Simulation summary

Within rev-vdW-DF2, monoclinic RhAsSe3 (C2/m, #12) is found to have a formation enthalpy of -0.27 eV/atom. Within PET-OMat-S (machine-learned potential), SrAg2 (Imma) is found to have a formation enthalpy of -0.31 eV/atom. Ni3CuAl4 (R-3m) was studied in MS2, where its formation enthalpy equals -0.55 eV/atom. Within optB88-vdW, a sheet of NbSnPtSe5S is found to have a formation enthalpy of -0.40 eV/atom. tetragonal Ac4O4Br3Cl (I4mm, #107) was studied in DFT-PBEsol, where its formation enthalpy equals -3.14 eV/atom. Within PBEsol+D3, cubic K2AgSbCl6 is found to have a formation enthalpy of -1.56 eV/atom. A sheet of monoclinic SnBiSbTe4 (P21/m, #11) (1L) was studied in DFT (LDA), where its formation enthalpy equals -0.15 eV/atom. Within DFT-PBEsol, monoclinic Ge5Si2C5 (Pm, #6) is found to have a formation enthalpy of 0.48 eV/atom. BaSrZrTiO6 (Pmm2) was studied in DFT-PBEsol, where its formation enthalpy equals -3.31 eV/atom. rock-salt ZrC (Fm-3m) was studied in DFT-PBE, where its formation enthalpy equals -0.93 eV/atom. In experiments on it, the formation enthalpy is -48.5 kcal/mol (298 K). B33 ZrNi (Cmcm, #63) was studied in MACE-MPA-0 (machine-learned potential), where its formation enthalpy equals -0.45 eV/atom. As measured, ZrNi (Cmcm) has a formation enthalpy of -101 kJ/mol (give or take 0.016, by direct synthesis calorimetry). M'-type YTaO4 was studied in DFT (LDA), where its formation enthalpy equals -3.75 eV/atom. As measured, it has a formation enthalpy of -2067 kJ/mol (M' monoclinic, powder, 298 K, oxide melt solution calorimetry with literature oxide enthalpies). Within DFT-PBEsol, orthorhombic In3P2As (C2221, #20) (remark: doubtful: it includes the strain energy of another functional's geometry) is found to have a formation enthalpy of -0.20 eV/atom. Within WC, rhombohedral Ca2Pt3O8 (R-3m, #166) is found to have a formation enthalpy of -1.54 eV/atom. HfZrGeTiO8 (I-4) was studied in DFT-r2SCAN, where its formation enthalpy equals -3.09 eV/atom. monoclinic Y2Ga2AlN5 (Cm, #8) was studied in DFT (LDA) (remark: doubtful: it includes the strain energy of another functional's geometry), where its formation enthalpy equals -1.13 eV/atom.